compound  symmetry  system  experimental value  theory  remark  result
corundum-type In2O3  -  -  bulk modulus 215.1 GPa (hexagonal)  PBE  -  B0 150 GPa
spinel ZnIn2O4  Fd-3m  +2% uniaxial strain along [110]  -  PBEsol  doubtful  hole effective mass mh* harmonically averaged over directions 1.545 mₑ
BaTiO2S  Pm  -1.6% uniaxial strain along [010]  -  LDA  doubtful  electron band mass 0.68 mₑ
Ge2CO6  C222  -  -  PBE  -  electron band mass 0.48 mₑ
W3Mo5  C2/m  -  -  PBEsol  -  average DOS within approximately ±0.2 eV of the Fermi level 0.523 states/eV per atom
BN  P-6m2  -  BN (F-43m): volume 5.91 Å³/atom (diffraction)  LDA  -  mean atomic volume 8.7 Å3/atom
AlB3N4  P-6m2  -  -  GW (G0W0@PBEsol)  -  calculated electronic band gap 5.22 eV
Sr2BN2I  R-3m  -  -  PBE  -  electron band mass 0.37 mₑ
Zr2N2S  P63/mmc  -3% strain applied along the [1-100] axis  -  r2SCAN  -  hole effective mass mh* harmonically averaged over directions 0.481 mₑ; ΔE vs. the undeformed cell 8.044 meV per atom; applied uniaxial stress (σ > 0 for tension) -5.803 GPa
GeSiO4  Imm2  at 5 GPa  -  PET-OMat-S (machine-learned potential)  -  mean atomic volume 16.7 Å3/atom
VHfTaS6  P3m1  -1% uniaxial strain along [1-100]  -  PBE+D3(BJ)  -  average DOS within approximately ±0.2 eV of the Fermi level 0.344 states/eV per atom; spin polarization around the Fermi energy 33.23 %; highest spin magnetic moment among all atomic sites 1.079 μB; ΔE vs. the undeformed cell 0.871 meV per atom; applied uniaxial stress (σ > 0 for tension) -1.428 GPa
NbMoS2Se2  P3m1  -3.6% biaxial strain in the (0001) plane  -  PBE  -  calculated electronic band gap 0.00 eV
SrTaNb2O6  Amm2  +1.6% axial strain along [001] at fixed cross-section  -  LDA  -  nearest-neighbor distance averaged over all atoms 2.034 Å; shortest Nb–neighbor distance in the first coordination shell 1.920 Å; distance from Nb to its farthest first-shell neighbor 2.171 Å
SnSi2O6  C222  -  -  LDA  -  mean atomic volume 15.9 Å3/atom
FeCoPdNi  Pmmm  -  FeCoPdNi (alloy, Fm-3m): saturation moment per atom 1.453 μB (50 K, isothermal magnetization)  PBEsol  -  net magnetic moment μ 1.40 Bohr magnetons per atom
Mn3AgN  P-4m2  (001) biaxial strain, ε = -1%  unstrained Mn3AgN (Pm-3m): ordered moment 3.1 μB (powder, for Mn, 4.2 K, neutron diffraction)  PBEsol  -  average DOS within approximately ±0.4 eV of the Fermi level 0.851 states/eV per atom; highest spin magnetic moment among all atomic sites 2.805 μB; ΔE vs. the undeformed cell 2.271 meV per atom; mean biaxial stress (tension positive) -3.095 GPa
In2AlP2Sb  I-4m2  (001) biaxial strain, ε = +1.5%  -  r2SCAN  -  ΔE vs. the undeformed cell 3.318 meV per atom; mean biaxial stress (tension positive) 1.323 GPa
BaTiO3  Amm2  (001) biaxial strain, ε = +1.2%  -  PBEsol  -  ΔE vs. the undeformed cell 3.614 meV per atom; mean biaxial stress (tension positive) 3.940 GPa
cubic SrTiO3  -  using the BaTiO3 cell parameters  SrTiO3 (perovskite, Pm-3m): shear modulus 117 GPa (isotropic aggregate); unstrained SrTiO3 (Pm-3m): Young's modulus 285 GPa, C12 102 GPa (single crystal); unstrained SrTiO3 (cubic perovskite, Pm-3m): C44 125 GPa (resonant ultrasound spectroscopy); unstrained SrTiO3 (cubic, Pm-3m): C11 318.1 GPa (single crystal)  PBE  -  Hill shear modulus 89.80 GPa; VRH-averaged elastic modulus E 217.8 GPa; second-order elastic constant C11 231.3 GPa; second-order elastic constant C12 73.93 GPa; second-order elastic constant C44 98.06 GPa
InAlPSb  Pmm2  -  -  PBEsol  -  lowest zone-center optical phonon frequency (negative if imaginary) 62.74 cm^-1
MnFe2Pd4Ni5  P4mm  -  -  PBEsol  -  ΔEf -0.06 eV per atom
SnAl2  Pnnm  -  -  PBEsol  doubtful: it includes the strain energy of another functional's geometry  ΔEf 0.31 eV per atom
Ge2SiC  P-6m2  -  -  rev-vdW-DF2  without LO-TO splitting  ω_max(Γ) 486 cm^-1
CoNi2Cu2  R-3m  (0001) biaxial strain, ε = -1.5%  -  PET-OMat-S (machine-learned potential)  -  ΔE vs. the undeformed cell 6.042 meV per atom; mean biaxial stress (tension positive) -6.024 GPa
Mn2SnMoO7  Cm  +2% equibiaxial strain in (001), other strain components zero  -  LDA  -  net magnetic moment μ 0.91 Bohr magnetons per atom
HfPtSi2  Pmc21  -  -  PBE  -  average DOS within approximately ±0.2 eV of the Fermi level 0.489 states/eV per atom
Zr6NiTe2  P-62m  -  -  LDA  -  mean atomic volume 20.2 Å3/atom
NiSb2  Pnnm  (001) biaxial strain, ε = +2.4%  -  PBE  -  average DOS within approximately ±0.2 eV of the Fermi level 0.486 states/eV per atom; mean biaxial stress (tension positive) 2.974 GPa
AlN  -  -  volume 10.43 Å³/atom (diffraction)  MACE-MPA-0+D3(BJ) (machine-learned potential)  -  mean atomic volume 10.4 Å3/atom
MgCd5S6  P31m  +3% strain applied along the [0001] axis  -  r2SCAN  -  a 7.102 Å; unit cell dimension c 6.927 Å; mass density 4.274 g/cm3; nearest-neighbor distance averaged over all atoms 2.512 Å; shortest Mg–neighbor distance in the first coordination shell 2.455 Å; distance from Mg to its farthest first-shell neighbor 2.473 Å
Bi2Sb2SeTe5  -  freestanding sheet  -  HSE06+D3(BJ)  -  calculated electronic band gap 1.04 eV
TiMoCN  P3m1  -  -  PBE  -  average DOS within approximately ±0.2 eV of the Fermi level 0.493 states/eV per atom; mean magnitude of the group velocity on the Fermi surface 3.136 10⁵ m/s